Computed values

| formula | symmetry | case | functional | remark | volume [Å^3/atom] | expt. |
|---|---|---|---|---|---|---|
| YIn3O6 | R3, No. 146 | - | r²SCAN+rVV10 | - | 13.1 | - |
| Nb2PdSi2 | Immm, No. 71 | -1.5% uniaxial strain parallel to [100] | r²SCAN+rVV10 | - | 15.0 | - |
| MoN | P63/mmc, No. 194 | (10-10) biaxial strain, ε = +2.4% | rMS-RPBEl | - | 10.4 | unstrained MoN (P63mc): volume 10.01 Å³/atom (diffraction) |
| Ti3N2O3 | Cmcm | - | Hartree-Fock+SOC | - | 11.4 | - |
| MgPt5 | Cmmm, No. 65 | +1.5% uniaxial strain parallel to [100] | HISS | - | 15.0 | - |
| Sr4HfPbO8 | P2/m, No. 10 | - | MS-B86bl | - | 15.7 | - |
| NbCo | P4/mmm, No. 123 | - | BEEF-vdW | - | 14.2 | - |
| ZnPdAu6 | I4/mmm, No. 139 | - | HSEsol | - | 16.2 | - |
| CdIn2SiP4 | I-42m, No. 121 | - | PET-OMAD-S (machine-learned potential) | - | 23.1 | - |
| FeS | P4/nmm | -2% uniaxial strain along [100] | rVV10 | - | 16.3 | unstrained FeS (P4/nmm): volume 17.03 Å³/atom (298 K, diffraction) |
| Ti2HfZn3 | P4/mmm, No. 123 | - | PBEsol | - | 15.7 | - |
| Ni2AuSn2 | P3m1, No. 156 | pressurized to 3 GPa | HSE06 | - | 16.4 | - |
| Ti2HfNbRu4 | P4/mmm, No. 123 | - | rev-vdW-DF2 | - | 15.3 | - |
| SnZn3TeSe3 | Pm | - | PBEsol | - | 25.7 | - |
| Sn3Si5 | R3m, No. 160 | pressurized to 8 GPa | MACE-MPA-0 (machine-learned potential) | - | 23.5 | - |
| CsNa2Au3Bi2 | R-3m, No. 166 | - | rev-vdW-DF2 | doubtful: it relaxed to a cell whose proportions differ from the given one's by over 8% | 29.1 | - |
| NbPd2Al | P4/mmm, No. 123 | pressurized to 4 GPa | HISS | - | 14.7 | - |
| RbAuI2 | P63/mmc, No. 194 | - | r2SCAN | - | 61.4 | - |
| ScAgGa | P-6m2, No. 187 | +1.5% uniaxial strain parallel to [1-100] | LDA | - | 17.4 | - |
| Ta4CrRu3N4 | I4mm, No. 107 | - | PET-OMat-S (machine-learned potential) | - | 12.0 | - |
| SrPtAl2Si | I4mm, No. 107 | - | optB88-vdW | - | 19.9 | - |
| MgZnS2 | P3m1 | +3% uniaxial strain along [1-100] | vdW-DF-cx | - | 21.9 | - |
| A15 Zr3Sn | Pm-3n | - | PBEsol | - | 21.6 | volume 22.31 Å³/atom (diffraction) |
| LaRh2B2O | I4/mmm, No. 139 | - | r²SCAN+SOC | - | 12.7 | - |
| WC-type NbN | P-6m2, No. 187 | - | HSE06 | - | 10.7 | volume 10.44 Å³/atom (diffraction) |
| Cs2Sb2STe3 | P1, No. 1 | - | PET-MAD-S 1.6 (machine-learned potential) | - | 44.6 | - |
| SrMg2AsP | P-3m1, No. 164 | superlattice, 2/2 stacking | r2SCAN | - | 24.1 | - |
| Zr3S2Se4 | P-3m1, No. 164 | (0001) biaxial strain, ε = -1% | SCAN+rVV10 | - | 24.4 | - |
| RbVCl6 | C2/m, No. 12 | - | PET-OMat-S (machine-learned potential) | doubtful: it relaxed to a cell whose proportions differ from the given one's by over 8% | 32.2 | - |
| InGa3NSb3 | P3m1, No. 156 | - | GAM | - | 28.5 | - |
| double perovskite LiLa2NbO6 | - | - | r2SCAN | - | 12.9 | - |
| Sn2CdO2Cl2 | C2/m | - | r²SCAN+rVV10 | - | 21.1 | - |